NaBe<sub>2</sub>BO<sub>4</sub> in No. 121 by r²SCAN → V/N 7.6 A^3/atom
LaYCu<sub>6</sub>Ga<sub>4</sub>Rh<sub>4</sub>O<sub>24</sub> in No. 203 by r²SCAN → V/N 10.0 A^3/atom
Hf2Sc7NaN10 in R3m by LDA → V/N 11.3 A^3/atom
Os<sub>15</sub>Cu in No. 187, NSP calculation by r²SCAN → V/N 13.9 A^3/atom
SrCaNCl in No. 74 by r2SCAN+rVV10 → V/N 20.6 A^3/atom
Na2PdS in Cmcm by HSE → V/N 19.7 A^3/atom
W<sub>2</sub>MoGeSi<sub>5</sub> in No. 65 by r²SCAN → V/N 13.7 A^3/atom
stannite Cu<sub>2</sub>HgSiTe<sub>4</sub> in No. 121 by GGA-PBEsol → V/N 27.3 A^3/atom
Ge<sub>5</sub>SbTe<sub>7</sub> in No. 8 by r2SCAN+rVV10 → V/N 28.1 A^3/atom
NaBa<sub>3</sub>Cu<sub>2</sub>Se<sub>3</sub>F<sub>3</sub> in No. 59 by HSE → V/N 21.9 A^3/atom
EuHf<sub>6</sub>WO<sub>16</sub> in No. 1 by r²SCAN → V/N 12.1 A^3/atom
NaTl4Nb3O14 in R-3m by r²SCAN → V/N 13.2 A^3/atom
CoIr<sub>2</sub>Te<sub>3</sub>I<sub>3</sub> in No. 131, NSP calculation by r²SCAN → V/N 28.3 A^3/atom
Ti<sub>7</sub>O<sub>13</sub> in No. 12 by r²SCAN → V/N 11.2 A^3/atom; vs measured: Ti7O13 (P-1): volume = 10.52 Å³/atom (diffraction)
Ta<sub>7</sub>WSi<sub>16</sub> in No. 139 by r²SCAN → V/N 14.4 A^3/atom
Ca<sub>2</sub>AlTaO<sub>6</sub> in No. 148 by r²SCAN → V/N 11.1 A^3/atom